First-principles data

Nb7C3N4 in P-6m2, no. 187, P(N) defect (site 2 of 2), 8.33% P
functional: DFT-PBEsol
electronic DOS in a window of about ±0.4 eV centered on the Fermi energy: 0.474 states/eV per atom

V7TiO16 in P1, no. 1
functional: DFT (r2SCAN)
E_form: -2.70 eV/atom

AlGaAsSb in Cm, no. 8
functional: hybrid DFT (HSE06)
calculated electronic band gap: 0.00 eV

(100)-oriented Cu2NpGe2 surface in I4/mmm, no. 139, 4.0 Å film
functional: PBEsol+SOC
calculated electronic band gap: 0.00 eV

Mo3WSSe7 in Pm, no. 6, v(Mo) (q = 0) defect (site 2 of 3), 24-atom cell
functional: hybrid DFT (HSE06)
calculated largest Eg near the Fermi energy: 0.400 eV
calculated E_LUMO − E_HOMO: 0.400 eV

Ti2TaNbC2 in P3m1
functional: PET-OMat-S (machine-learned potential)
incompressibility: 172 GPa

W3TaSe5Te3 in P3m1, no. 156, v(Te) (q = 0) defect (site 1 of 3), 48-atom cell
functional: r2SCAN+rVV10
remark: doubtful: the cells may differ in a second way, such as a distortion that only some of them made, so their differences needn't come from the stated change
electronic DOS in a window of about ±0.4 eV centered on the Fermi energy: 0.275 states/eV per atom

WRuO5 in Pmma, no. 51
functional: DFT (r2SCAN)
remark: doubtful: the average over energy may be far from the value at the Fermi level itself, and can even change the other way
electronic DOS in a window of about ±0.4 eV centered on the Fermi energy: 0.186 states/eV per atom

(010)-oriented Pd5Te surface in C2/m, no. 12, 7.9 Å film
functional: DFT (r2SCAN)
avg. NN distance rNN: 2.587 Å
film thickness (nucleus to nucleus): 7.252 Å
shortest interatomic contact: 2.523 Å

Ca2NiWO6 in P21/c
functional: vdW-DF-cx
maximum spin magnetic moment on a single atom: 1.558 μ_B
observed: ordered moment = 1.94 μB (for Ni, at 10 K, by neutron diffraction, on a powder)

LaSc2Al3 in P4/mmm, (110) surface, 4.9 Å film
functional: DFT (r2SCAN)
avg. NN distance rNN: 2.966 Å
film thickness (nucleus to nucleus): 3.277 Å
shortest interatomic contact: 2.880 Å

(110)-oriented GaInTi2 surface in P4/mmm, no. 123, 6.1 Å film
functional: SevenNet-l3i5 (machine-learned potential)
surface energy: 1.18 J/m2

ReWSSe3 in Pmn21, no. 31, nanosheet, 2 layers
functional: r2SCAN+D3(BJ)
remark: doubtful: the cells may differ in a second way, such as a distortion that only some of them made, so their differences needn't come from the stated change
energy of cleavage: 0.49 J/m2

K2SiF2Br2Cl2 in Fmmm, no. 69
functional: PET-MAD-S 1.6 (machine-learned potential)
maximum phonon frequency at Γ (simulation cell): 875.4 cm^-1

L12 Rh3Ta
functional: optPBE-vdW
electronic DOS in a window of about ±0.2 eV centered on the Fermi energy: 0.540 states/eV per atom
average band velocity magnitude at EF: 5.286 10⁵ m/s

(10-11)-oriented Ga2Ru2V3 surface in R-3m, no. 166, 7.2 Å film
functional: DFT (r2SCAN)
workfunction: 4.56 eV

MgCa2PAs in Cmc21, no. 36, As(P) (q = 0) defect, 30-atom cell, from the pure elements
functional: TPSS
remark: doubtful: it includes the strain energy of another functional's geometry
defect formation energy: 0.09 eV

Zn4CdMg2O7 in R3m, no. 160, v(Zn) (q = 0) defect (site 1 of 4), 42-atom cell
functional: rMS-RPBEl
calculated largest Eg near the Fermi energy: 0.737 eV
calculated E_LUMO − E_HOMO: 0.000 eV

AlZr3C2 MAX phase, Sb(Zr) defect (6-fold site), 1 in 18
functional: r2SCAN+SOC
electronic DOS in a window of about ±0.4 eV centered on the Fermi energy: 0.327 states/eV per atom

Fe2Zr2CSi2 in C2/m, (100) surface, 7.9 Å film
functional: DFT (r2SCAN)
remark: doubtful: it includes the strain energy of another functional's geometry
surface energy: 2.48 J/m2

SnGeSe3 in P21/c, no. 14, nanosheet, 1 layer
functional: HISS
calculated electronic band gap: 2.44 eV

CuSr2F6 in Cmce, no. 64, v(F) (q = 0) defect (3-fold site), 36-atom cell
functional: DD-r2SCANH
calculated E_LUMO − E_HOMO: 5.699 eV
total spin moment per cell: 3 μ_B
maximum spin magnetic moment on a single atom: 0.886 μ_B

Ga2Ag2SO3 in C2, no. 5
functional: hybrid DFT (HSE06)
mean bond length at the S site for 4-fold coordination: 2.419 Å
mean bond length at the O site for 4-fold coordination: 2.155 Å

ZnCdMgO3 in P2/m, no. 10
functional: DFT-PBEsol
G_VRH: 58.81 GPa
Hill-averaged Young's modulus: 157.1 GPa
Poisson's ratio (Voigt–Reuss–Hill average): 0.336